Simulation summary

crystal, symmetry, system, method, result, measured
Ru, -, "(001) film, about 9 Å thick", PBEsol, lattice constant a 2.666 Å; mean distance to the nearest neighbour 2.608 Å; height between the outermost atoms 7.371 Å, -
Ca2TeSe, "P4/mmm, no. 123", -, PBEsol, lattice constant a 4.322 Å; lattice constant c 24.32 Å, -
rock-salt TaC, -, -, PBEsol, lattice constant a 4.440 Å; density 14.65 g/cm³; mean distance to the nearest neighbour 2.220 Å; mean distance from Ta to its 6 nearest neighbours 2.220 Å, "a = 4.452 Å, density 14.48 g/cm³ (theoretical (fully dense))"
Al3CuRu, "I4mm, no. 107", "substitutional tin on the aluminum site (Sn_Al) (next to 2 Al, 4 Cu and 4 Ru), substituted fraction x = 1/15", PBE, lattice constant a 3.202 Å; lattice constant c 13.95 Å; mean distance from the doped site to its 10 nearest neighbours 2.779 Å; change in volume per atom 2.503 %, -
GaInSSe, "P-6m2, no. 187", "substitutional germanium on the gallium site (Ge_Ga), substituted fraction x = 1/8", PBE+D3(BJ), lattice constant a 3.838 Å; lattice constant c 16.09 Å; mean distance from the doped site to its 4 nearest neighbours 2.543 Å; change in volume per atom 0.485 %, -
TiGeSi, "F222, no. 22", -, PBE, lattice constant a 4.939 Å; lattice constant b 8.462 Å; lattice constant c 8.697 Å; density 5.431 g/cm³; mean distance to the nearest neighbour 2.597 Å; shortest distance between two atoms 2.596 Å, -
Hf4S2Se3Te3, "P3m1, no. 156", "substitutional bismuth on the selenium site (Bi_Se) (site 1 of 3), substituted fraction x = 1/9", PBE+D3(BJ), lattice constant a 3.742 Å; lattice constant c 24.97 Å; mean distance from the doped site to its 3 nearest neighbours 2.928 Å; change in volume per atom 0.217 %, -
SnGeSe2, "Pmn2_1, no. 31", "substitutional bismuth on the tin site (Bi_Sn), with 12.5% bismuth", rev-vdW-DF2, lattice constant a 4.027 Å; lattice constant b 11.49 Å; lattice constant c 4.362 Å; mean distance from the doped site to its 3 nearest neighbours 2.848 Å; change in volume per atom -0.324 %, -
GaIn5Sb6, "Pm, no. 6", "substitutional tin on the indium site (Sn_In) (site 5 of 5), with 20% tin", PBEsol, lattice constant a 7.965 Å; lattice constant b 4.658 Å; lattice constant c 11.10 Å; mean distance from the doped site to its 4 nearest neighbours 2.890 Å; change in volume per atom 1.980 %, -
Fe2CoO4, "Fd-3m, no. 227", -, PBE, lattice constant a 8.137 Å, "a = 8.39 Å (spinel, 298 K)"
In8TeSSe6, "Cm, no. 8", -, r²SCAN+D3(BJ), lattice constant a 34.69 Å; lattice constant b 4.043 Å; lattice constant c 6.991 Å; β of the conventional cell 101.6 °, -
Al4Zr2C5, R-3m, -, r2SCAN, lattice constant a 3.341 Å; lattice constant c 41.00 Å, -